{"compound": "HgP2", "space_group": "I4122", "method": "PET-MAD-S 1.6 (machine-learned potential)", "atomic volume [Å3/atom]": 23.0}
{"compound": "ZrAg2Cs2S3Se", "space_group": "P1", "method": "MACE-MPA-0 (machine-learned potential)", "atomic volume [Å3/atom]": 31.5}
{"compound": "MgZr2Rh", "space_group": "P4mm", "system": "+1% uniaxial strain along [110]", "method": "DFT-HSE06", "atomic volume [Å3/atom]": 19.6}
{"compound": "TaTlBa2O6", "space_group": "Fm-3m", "method": "SCAN", "atomic volume [Å3/atom]": 14.9}
{"compound": "ZrHfC", "space_group": "Pmn21", "method": "DFT-HSE06", "atomic volume [Å3/atom]": 16.7}
{"compound": "GeGaSbSe", "space_group": "P3m1", "method": "r2SCAN+rVV10", "atomic volume [Å3/atom]": 27.3}
{"compound": "ordered MgSi0.5Ge0.5O3", "space_group": "R3", "method": "DFT-PBEsol", "atomic volume [Å3/atom]": 9.3}
{"compound": "InCuHf2", "space_group": "P4/mmm", "method": "DFT (LDA)", "atomic volume [Å3/atom]": 17.8}
{"compound": "Al3Cu2PtZr3", "space_group": "P-62m", "method": "HSE12s+SOC", "atomic volume [Å3/atom]": 17.0}
{"compound": "ZnMg5O6", "space_group": "P-4m2", "method": "optPBE-vdW", "atomic volume [Å3/atom]": 14.9}
{"compound": "perovskite CaCsCl3", "method": "DFT-PBEsol", "atomic volume [Å3/atom]": 30.7}
{"compound": "Zn4HgCdS6", "space_group": "P3m1", "method": "PET-OMat-S+D3(BJ) (machine-learned potential)", "atomic volume [Å3/atom]": 21.4}
{"compound": "iron pyrite (FeS2)", "system": "at 5 GPa", "method": "DFT-r2SCAN", "atomic volume [Å3/atom]": 12.8, "lab value": "FeS2 (Pa-3) at ambient pressure: volume = 13.24 Å³/atom (diffraction)"}
{"compound": "KClF2", "space_group": "R-3m", "method": "PET-MAD-S 1.6 (machine-learned potential)", "atomic volume [Å3/atom]": 23.0}
{"compound": "PtHf2S4Te2", "space_group": "Cm", "method": "rVV10", "atomic volume [Å3/atom]": 24.5}
{"compound": "ordered HgS0.75Te0.25", "space_group": "Amm2", "method": "DFT (LDA)", "atomic volume [Å3/atom]": 26.9}
{"compound": "ScLaO2Te", "space_group": "I4mm", "method": "PET-OMat-S (machine-learned potential)", "atomic volume [Å3/atom]": 19.4}
{"compound": "ScNi4Pb", "space_group": "Cmmm", "method": "DFT-HSE06", "atomic volume [Å3/atom]": 14.8}
{"compound": "AlIn2P2As", "space_group": "P3m1", "system": "under biaxial strain of -3% in the (0001) plane", "method": "GFN1-xTB (tight binding)", "atomic volume [Å3/atom]": 23.7}
{"compound": "AlCdSbSe", "space_group": "R3m", "system": "under biaxial strain of -3.6% in the (0001) plane", "method": "PET-OMat-S (machine-learned potential)", "atomic volume [Å3/atom]": 28.5}
{"compound": "Ti2NbCu", "space_group": "Fm-3m", "method": "optB86b-vdW", "atomic volume [Å3/atom]": 15.5}
{"compound": "ordered Sr0.25Ca0.75O", "space_group": "Pm-3m", "method": "r2SCAN+D3(BJ)-ATM", "atomic volume [Å3/atom]": 14.6}
{"compound": "ZnNi2IrB", "space_group": "P4/mmm", "method": "HSEsol", "atomic volume [Å3/atom]": 11.4}
{"compound": "ordered In0.5Ga0.5P", "space_group": "Cmmm", "system": "at 6 GPa", "method": "r2SCAN+D3(BJ)", "atomic volume [Å3/atom]": 22.2}